DFT results

| compound | space group | system | method | remark | average volume per atom [Å3/atom] | experiment |
|---|---|---|---|---|---|---|
| Sc3GaO6 | No. 146 | - | DFT (PBEsol) | - | 11 | - |
| rock-salt vanadium(III) nitride | No. 225 | - | PET-OMAD-S (machine-learned potential) | - | 8 | volume = 8.82 Å³/atom (293 K, diffraction) |
| KPb2 | Fd-3m | - | DFT (PBE) | - | 37 | KPb2 (P63/mmc): volume = 34.44 Å³/atom (diffraction) |
| ZnCd4MgTe6 | No. 8 | - | PET-MAD-S 1.6+D3(BJ) (machine-learned potential) | - | 33 | - |
| Nb3TaN4 | No. 6 | - | DFT (PBE) | - | 13 | - |
| SiGe | Imm2 | - | PET-OMAD-S (machine-learned potential) | - | 21 | - |
| ZrO2 | P42/nmc | at 5 GPa | PET-OMat-S+D3(BJ) (machine-learned potential) | - | 11 | ZrO2 (P42/nmc) at ambient pressure: volume = 11.16 Å³/atom (diffraction) |
| SiSn | I-4m2 | - | PET-OMat-S (machine-learned potential) | - | 22 | - |
| NbTaC | No. 164 | -1.5% biaxial strain in the (11-20) plane | DFT-LDA | - | 13 | - |
| Sn2SSe | No. 31 | -1% biaxial strain in the (010) plane | rev-vdW-DF2 | - | 26 | - |
| Ga2TeSe | No. 187 | at 4 GPa | PBE+D3(BJ) | - | 25 | - |
| rock-salt CsCl | Fm-3m | -0.5% uniaxial strain along [111] | CHGNet 0.3.0 (machine-learned potential) | - | 45 | unstrained CsCl (Fm-3m): volume = 43.24 Å³/atom (diffraction) |
| ZnMgO2 | No. 8 | Cm order with 50% unlike pairs | DFT (PBEsol) | - | 12 | - |
| RhNb | No. 123 | - | revPBE | - | 16 | volume = 15.38 Å³/atom (diffraction) |
| cubic strontium titanium trioxide | No. 221 | - | DFT (PBE) | - | 12 | volume = 11.91 Å³/atom (diffraction) |
| InBAsSb | P3m1 | - | PBE+D3 | - | 23 | - |
| wurtzite cadmium(II) selenide | - | - | DFT-LDA | - | 27 | volume = 28.05 Å³/atom (diffraction) |
| Sn3GeS8 | No. 10 | - | PBE+D3(BJ) | - | 22 | - |
| NiCoRu | No. 156 | +2% biaxial strain in the (0001) plane | DFT (PBEsol) | - | 12 | - |
| TaNb2VC3 | R3m | - | DFT (PBE) | - | 12 | - |
| CGSe | No. 156 | - | PET-OMat-S (machine-learned potential) | - | 23 | CuGaSe2 (I-42d): volume = 21.76 Å³/atom (293 K, diffraction) |
| lanthanum titanium trioxide | No. 156 | - | SevenNet-l3i5 (machine-learned potential) | doubtful: it relaxed to a cell whose proportions differ from the given one's by over 8% | 14 | LaTiO3 (Pm-3m): volume = 12.05 Å³/atom (diffraction) |
| Al2Se2ClBr | No. 25 | +1.2% biaxial strain in the (001) plane | PBEsol+D3(BJ) | - | 22 | - |
| Sn3ZrS6Te2 | No. 8 | +1.2% biaxial strain in the (001) plane | DFT (PBE) | - | 28 | - |
| AlGaP2 | No. 115 | -0.75% uniaxial strain along [001] | GFN1-xTB (tight binding) | - | 22 | - |
| B2Te5 | No. 87 | - | DFT (r2SCAN) | - | 27 | - |
| zinc-blende aluminum monophosphide | No. 216 | - | DFT (r2SCAN) | - | 20 | - |
| B1 zirconium(III) nitride | - | -2.4% uniaxial strain along [110] | optB88-vdW | - | 12 | unstrained ZrN (Fm-3m): volume = 11.99 Å³/atom (diffraction) |
| GeSi3 | No. 115 | - | vdW-DF-cx | - | 21 | - |
| In2Ni3Au | No. 187 | - | DFT (PBE) | - | 17 | - |
| brookite (titanium(IV) oxide) | - | - | DFT (r2SCAN) | - | 11 | volume = 10.72 Å³/atom (diffraction) |
| yttrium orthoniobate | No. 4 | +0.75% uniaxial strain along [001] | MACE-MPA-0 (machine-learned potential) | - | 13 | unstrained YNbO4 (C2/c): volume = 12.36 Å³/atom (diffraction) |